V2IrC (space group R3m) (-0.5% uniaxial strain along [11-20]) was studied in r²SCAN (remark: without LO-TO splitting), where its maximum zone-center phonon frequency (no LO-TO splitting) equals 739 cm⁻¹.

Within GGA-PBEsol, monoclinic NaRuO3 (space group #11) (remark: without LO-TO splitting) is found to have a maximum zone-center phonon frequency (no LO-TO splitting) of 853 cm⁻¹.

tetragonal Nb3Au2 (space group #139) (-2.4% equibiaxial strain in (001)) was studied in GGA-PBEsol, where its volume per atom equals 16.9 Å3/atom. In experiments on unstrained Nb3Au2 (I4/mmm), the volume is 17.34 Å³/atom (diffraction).

Within SevenNet-0 (machine-learned potential), hexagonal Ta2VC (space group #194) is found to have a shear modulus (VRH average) of 50.36 GPa, a Hill-averaged Young's modulus of 140.6 GPa, a C11 of 310.9 GPa, a C12 of 194.9 GPa, a C13 of 173.6 GPa and a C33 of 314.5 GPa.

Within LDA, monoclinic YAl2GaN4 (space group #6) is found to have a theoretical direct gap E_g,dir of 2.731 eV.

tetragonal AgGaSiSe4 (space group #82) was studied in TASK, where its effective mass of electrons equals 0.28 m0.

Within r²SCAN50, Cd6TeS4Se (space group Cm) (remark: doubtful: it includes the strain energy of another functional's geometry) is found to have an excess enthalpy over a mechanical mixture of P31m Cd6S5Se and P31m Cd6Te5Se of 10.02 meV per atom.

Within PET-OMat-S (machine-learned potential), hexagonal TiMoInC (space group #186) (remark: without LO-TO splitting) is found to have a maximum zone-center phonon frequency (no LO-TO splitting) of 643 cm⁻¹.

Within SevenNet-l3i5 (machine-learned potential), tetragonal ordered BeGe0.5Si0.5As2 (space group #82) is found to have a C44 of 42.23 GPa, a Poisson's ratio (Voigt–Reuss–Hill average) of 0.308, a longitudinal wave velocity of the polycrystalline aggregate of 5.335 km/s, a S-wave velocity of the polycrystalline material of 2.808 km/s and a θ_D from the mean sound velocity of 345.4 K.

tetragonal Cr3MnSn2 (space group #99) was studied in vdW-DF2, where its volume per atom equals 15.3 Å3/atom.

Within r²SCAN, tetragonal Al4CN2O (space group #121) (remark: without LO-TO splitting) is found to have a maximum zone-center phonon frequency (no LO-TO splitting) of 843 cm⁻¹.

Within HSE, KNaLi2Te2 (space group P4mm) is found to have a volume per atom of 27.7 Å3/atom.

Within PBEsol+SOC, orthorhombic Sc2TiS4 (space group #65) is found to have an electronic DOS in a window of about ±0.2 eV centered on the Fermi energy of 0.613 states/eV per atom.

Within r²SCAN, rhombohedral YAsO3 (space group #160) is found to have a theoretical density of 4.047 g/cm^3, a mean nearest-neighbour (NN) spacing of 1.875 Å, a unit-cell edge length a of 6.092 Å, a c lattice constant of 8.114 Å and a ⟨d_NN⟩ (As site, 6-fold coordination) of 2.545 Å.

monoclinic CaOCl (space group #12) was studied in rev-vdW-DF2 (remark: doubtful), where its m_h* (harmonic average over directions) equals 2.381 m0.

cubic La6GaFeO2 (space group #225) was studied in r²SCAN (remark: not the ground state), where its electronic DOS in a window of about ±0.4 eV centered on the Fermi energy equals 0.960 states/eV per atom, its spin polarization near E_F equals -21.55 % and its highest spin moment of any atom equals 3.560 μB.

tetragonal ordered Sc0.25Ga0.5Al0.25N (space group #115) (-3% (110) biaxial strain, out-of-plane dimension fixed) was studied in HSE, where its theoretical direct gap E_g,dir equals 4.064 eV.

Within r²SCAN+rVV10, trigonal Ti2PtSSe5 (space group #156) (pressurized to 4 GPa) is found to have an electronic DOS in a window of about ±0.2 eV centered on the Fermi energy of 0.230 states/eV per atom.

Within PET-MAD-S 1.6 (machine-learned potential), C54 TiGe2 (space group #70) (+1% equibiaxial strain in (001)) is found to have a lowest optical phonon frequency at Γ (imaginary shown as negative) of 74.33 cm⁻¹.

Within PBEsol+DMFT, tetragonal Cs2MoOBr5 (space group #107) is found to have a largest screened d-shell local moment in the paramagnetic phase of 0.945 μB and an instantaneous d-shell moment (maximum over sites) of 1.766 μB.

Within r²SCAN, rhombohedral KNCO (space group #160) is found to have a heat of formation of -1.11 eV atom⁻¹.

rhombohedral ordered CdS0.5Se0.5 (space group #160) (+1.5% equibiaxial strain in (0001)) was studied in GGA-PBEsol, where its elastic strain energy equals 3.325 meV per atom and its mean in-plane normal stress in the tension-positive convention equals 1.354 GPa.

tetragonal Li2SiN2 (space group #139) was studied in r²SCAN, where its volume per atom equals 14.0 Å3/atom.

cubic RuRhInSn (space group #216) was studied in PET-OMat-S (machine-learned potential), where its bulk modulus B_0 equals 154 GPa.